First-principles data

With r²SCAN, we obtain for the hexagonal AgAl3 (11-20) surface in P-6m2 (13.0 Å slab) a work function of 4.28 eV.
Calculations on a neutral vacancy on the nitrogen sublattice (next to 3 Nb and 3 Ti) in trigonal Ti2NbMoN4 in P3m1 (32-atom cell, μi = μi(pure element)) with PET-OMat-S (machine-learned potential) yield a formation energy of 3.20 eV.
Calculations on the orthorhombic VSnO4 (100) surface in Cmmm (6.5 Å slab) with PBEsol yield an electron affinity of 6.12 eV.
Calculations on Mn2AlB2 MAB phase with r²SCAN yield a lattice constant a of 2.872 Å, a lattice constant b of 11.01 Å, a lattice constant c of 2.812 Å, a density of 5.917 g/cm³, a mean distance to the nearest neighbour of 1.994 Å and a mean distance from Mn to its 6 nearest neighbours of 2.130 Å. In experiments on Mn2AlB2 (Cmmm), a = 2.918, b = 11.038, c = 2.893 Å (orthorhombic Fe2AlB2-type MAB phase, single crystal, on the paper's own axes).
Calculations on the orthorhombic WTa3O8 (010) surface in Cmmm (3.5 Å slab) with PBE yield a work function of 5.15 eV.
Calculations on a neutral vacancy on the phosphorus sublattice in rhombohedral ordered AlP0.5As0.5 in R3m (-1% equibiaxial strain in (0001) ∥ cubic {111}, supercell size: 28 atoms, pure elemental reservoirs) with MACE-MPA-0 (machine-learned potential) yield a formation energy of 3.57 eV.
With GFN1-xTB (tight binding), we obtain for cubic CSn7 in P-43m a volume of 28.1 Å³/atom.
With vdW-DF, we obtain for a 2D sheet of orthorhombic ordered W0.5Mo0.5Te2 in Pmma (3 layers thick) (remark: doubtful) a hole mass (harmonic mean over directions) of 0.567 m_e.
Calculations on the w-BN (10-10) surface in P6_3mc (8.8 Å slab) with optB88-vdW yield an ionization potential of 6.62 eV.
Calculations on a neutral Hf vacancy in C15 HfFe2 in Fd-3m (24-atom cell) with PBE yield a density of states within about 0.4 eV of the Fermi level of 0.890 states/eV per atom, a spin polarisation near the Fermi level of -1.99 %, a net spin moment of the cell of 24.43 μB and a largest spin moment on one atom of 1.967 μB.
Calculations on the monoclinic SnSi2CGe2 (010) surface in Cm (5.5 Å slab) with PBE yield a density of states within about 0.2 eV of the Fermi level of 0.354 states/eV per atom.
With MACE-MPA-0+D3(BJ) (machine-learned potential), we obtain for a neutral Si vacancy in willemite-II Si3N4 in I-43d (28-atom cell, Si-rich) a formation energy of 11.38 eV.
Calculations on magnesium-site gold (next to 8 Mg) in cubic CaMg3 in Fm-3m (1 of 24 replaced) with r²SCAN yield a substitution energy of -0.78 eV.
With PBE, we obtain for WCrAl10 in P312 a lattice constant a of 4.875 Å and a lattice constant c of 8.816 Å.
Calculations on the (100) surface of Ca3GaAl2Sb in Imm2 (10.8 Å film) with SevenNet-l3i5 (machine-learned potential) yield a surface energy of 0.58 J/m2.
With PBEsol, we obtain for trigonal In2GaAs2Sb in P3m1 a density of states within about 0.4 eV of the Fermi level of 0.082 states/eV per atom.